Experimentally, N5Ta3 (orthorhombic N5Ta3, Cmcm) has a highest zone-centre phonon of 910 cm⁻¹ (film, 300 K, Raman spectroscopy). With revTPSS, we obtain for orthorhombic N$_5$Ta$_3$ (remark: without LO-TO splitting) a highest phonon wavenumber at q = 0 (without LO–TO splitting) of 881 cm-1.
Experimentally, Pb3O4 (P42/mbc) has a volume of 18.20 Å³/atom (293 K, diffraction). Calculations on Pb3O4 (space group P42/mbc) with LDA yield a cell volume per atom of 17.8 A^3/atom.
Measurements on Br2Mn (P-3m1) find a formation enthalpy of -91 kcal/mol (298 K). With vdW-DF3-opt2, we obtain for Br$_2$Mn (space group P-3m1, trigonal) a formation energy from the elements of -0.76 eV atom⁻¹.
Calculations on B2 CuSc with r2SCAN+D3 yield a formation energy from the elements of -0.27 eV atom⁻¹.
With RPBE, we obtain for alpha-Na2B4O7 (space group P-1) a cell length a of 6.711 angstrom, a b of 8.920 angstrom, a lattice parameter c of 10.870 angstrom, an angle between the b and c axes of 93.72 degrees, a β of 94.05 degrees and a unit-cell parameter γ of 91.20 degrees.
Experimentally, KO10V4 (Cmcm) has a = 3.678, b = 11.612, c = 18.633 Å (diffraction, on the paper's own axes). With rVV10, we obtain for KO$_{10}$V$_4$ (space group Cmcm, orthorhombic) a cell length a of 3.681 angstrom, a b of 11.587 angstrom and a lattice parameter c of 18.976 angstrom.
Experimentally, Zr2InC (P63/mmc) has a bulk modulus of 127 GPa (211 MAX phase, hexagonal, powder, high-pressure XRD in DAC). Calculations on Zr2InC MAX phase (space group P63/mmc) with optB86b-vdW yield a bulk modulus of 125 GPa.
In experiments on HfO2 (P21/c), the smallest direct gap is 5.61 eV (monoclinic, powder, 300 K, diffuse reflectance). With an optimally tuned hybrid with spin-orbit coupling, we obtain for monoclinic HfO$_2$ (on the r2SCAN structure) a calculated direct gap E$_g$^dir of 6.46 eV.
As measured, KCuF3 (I4/mcm) has a volume of 13.48 Å³/atom (diffraction). Calculations on perovskite KCuF3 (space group I4/mcm) with HSE06 yield a cell volume per atom of 13.8 A^3/atom.
Experiment gives Sr3Ti2O7 (I4/mmm) a band gap of 3.2 eV (layered perovskite). Calculations on Ruddlesden–Popper Sr3Ti2O7 (space group I4/mmm) with rVV10 yield a calculated E$_g$ of 1.90 eV.
Calculations on cubic Laves phase Co$_2$Nb with revPBE+D3 yield a spin moment per Nb atom of 0.00 μB and a spin moment per Co atom of 0.00 μB.
Measurements on CrSi (P213) find a = 4.629 Å (cubic B20, X-ray diffraction). With revPBE, we obtain for CrSi (space group P2$_1$3, cubic) a cell length a of 4.617 angstrom.
Measurements on Fe2Nb (P63/mmc) find a = 4.82, c = 7.87 Å (MgZn2 type, inclusions in sintered Nd-Fe-B magnet). Calculations on C14 Laves phase Fe$_2$Nb with r²SCAN yield a lattice parameter c of 7.949 angstrom.
With LAK, we obtain for AgBiP2Se6 (space group R-3) a formation energy from the elements of -0.23 eV atom⁻¹.
With LAK, we obtain for beta-Br$_8$Nb$_3$ (remark: in its own antiferromagnetic order) a total magnetic moment per atom of 0.00 μB per atom.
In the lab, HfN (Fm-3m) shows a Debye temperature of 291 K (NaCl type, 298 K, diffraction, X-ray Debye-Waller factors). Calculations on rock-salt HfN (space group Fm-3m, cubic) with r2SCANh yield a T$_D$ of 512 K.
Calculations on skutterudite As$_3$Co with LAK yield a formation energy from the elements of -0.12 eV atom⁻¹.
Experiment gives Co2Ta (Fd-3m) a = 6.761 Å (C15, 298 K). With BLYP, we obtain for C15 Co$_2$Ta a cell length a of 6.806 angstrom.
Calculations on AgCl$_6$Cs$_2$In double perovskite (space group Fm-3m, cubic) with r2SCAN0 yield a formation energy from the elements of -1.73 eV atom⁻¹.
Experimentally, CaOSZn (P63mc) has a = 3.757 Å (hexagonal). Calculations on CaOSZn (space group P6$_3$mc, hexagonal) with revPBE yield a cell length a of 3.808 angstrom and a lattice parameter c of 11.627 angstrom.
Calculations on Ba3ThSe7 (space group Imm2) (on the r2SCAN+rVV10 structure) with DD-r2SCANH with spin-orbit coupling yield a calculated direct gap E$_g$^dir of 2.12 eV.
When CSi (F-43m) is measured, the bulk modulus is 227 GPa (3C, Raman). With PBE, we obtain for 3C-CSi (space group F-43m, cubic) a bulk modulus of 213 GPa.
Measurements on Li2In2SiSe6 (Cc) find an optical gap of 2.54 eV (at an unstated temperature). With HSE06, we obtain for Li2In2SiSe6 (space group Cc) a calculated E$_g$ of 2.50 eV.
With PBE+U, we obtain for Ge$_2$MnNa$_2$Se$_6$ (space group I4/mcm, tetragonal) a formation energy from the elements of -0.66 eV atom⁻¹.
When O4SiZn2 (R-3) is measured, the volume is 12.42 Å³/atom (diffraction). With r²SCAN, we obtain for alpha-O$_4$SiZn$_2$ a cell volume per atom of 12.4 A^3/atom.
In experiments on AgGaTe2 (I-42d), the refractive index is 3 (infrared refractive index) and the size of the birefringence is 0.038 (at 1300 nm). With r2SCAN with spin-orbit coupling, we obtain for AgGaTe$_2$ (space group I-42d, tetragonal) (on the r2SCAN+rVV10 structure) (remark: by independent particles and with the shift to HSE06's gap, at long wavelengths) a RI of 3.05 and a birefringence Δn of 9.4e-05.
Experiment gives O2Sn (P42/mnm) a volume of 11.91 Å³/atom (diffraction). Calculations on rutile O$_2$Sn with revPBE+D3 yield a cell volume per atom of 12.4 A^3/atom.
Measurements on YTiO3 (Pnma) find a volume of 11.47 Å³/atom (127 K, diffraction). Calculations on perovskite YTiO3 (space group Pnma) with r2SCAN+U yield a cell volume per atom of 11.6 A^3/atom.
Calculations on alpha-C$_2$SiTi$_3$ with r2SCAN+rVV10 yield a formation energy from the elements of -0.95 eV atom⁻¹.
Experiment gives CaTe (Fm-3m) a formation enthalpy of -263.6 kJ/mol (B1, 298.15 K). With r²SCAN, we obtain for rock-salt CaTe (space group Fm-3m) a formation energy from the elements of -1.92 eV atom⁻¹.
In the lab, Fe3Pt (Pm-3m) shows a saturation moment per atom of 2.24 μB (Cu3Au type, 0 K, ordered state). With PBE0, we obtain for L12-ordered Fe$_3$Pt a total magnetic moment per atom of 2.44 μB per atom.
Experiment gives Bi2Ga4O9 (Pbam) a = 7.93, b = 8.31, c = 5.92 Å (diffraction, on the paper's own axes). Calculations on mullite-type Bi$_2$Ga$_4$O$_9$ with optB86b-vdW yield a cell length a of 7.947 angstrom, a b of 8.384 angstrom and a lattice parameter c of 5.954 angstrom.